Simulation summary

Compound	Space group	System	Functional	Remark	Result	measured
trigonal HfTi₂SnS₈	P3m1	P = 2 GPa	r2SCAN+D3(BJ)	-	atomic volume 20.1 Å^3/atom	-
hexagonal CdSe	P6₃/mmc	atoms initially in the NiAs-type arrangement	r2SCAN+D3(BJ)	-	modulus of rigidity (Hill average) 15.85 GPa; VRH-averaged elastic modulus E 44.34 GPa; c11 99.74 GPa; c12 61.74 GPa; c13 52.91 GPa	CdSe (P63mc): shear modulus = 15.29 GPa (polycrystal, 295 K, from pulse-echo speeds of sound), Young's modulus = 42 GPa
rhombohedral NiFe	R-3m	-	MS-B86bl	-	DOS within ~0.2 eV of E_F 0.915 states/eV per atom; mean carrier speed at the Fermi energy 3.601 10⁵ m/s; spin polarization around the Fermi energy -67.25 %; largest atomic spin magnetic moment 2.725 Bohr magnetons	Fe0.5Ni0.5 (alloy, Fm-3m): ordered moment = 2.6 μB (for Fe, neutron diffraction and magnetometry)
CaPdP	P63/mmc	-	DFT-HSE06	doubtful: it includes the strain energy of another functional's geometry	formation energy from the elements -1.11 eV atom⁻¹	-
UAs2	Pnma	-	v2-sregTM	-	DOS within ~0.4 eV of E_F 1.005 states/eV per atom; spin polarization around the Fermi energy 80.50 %; largest atomic spin magnetic moment 1.970 Bohr magnetons	UAs2 (tetragonal, P4/nmm): ordered moment = 1.6 μB (for U, neutron diffraction)
rhombohedral Ge₁₃C₃	R3m	-	WC	-	DOS within ~0.4 eV of E_F 0.079 states/eV per atom	-
PdNi3Ge2	P4mm	-	DFT-PBEsol	-	formation energy from the elements -0.39 eV atom⁻¹	-
orthorhombic TiTaCo₅Pt	Pmm2	-	DFT-r2SCAN	-	B_0 258 GPa	-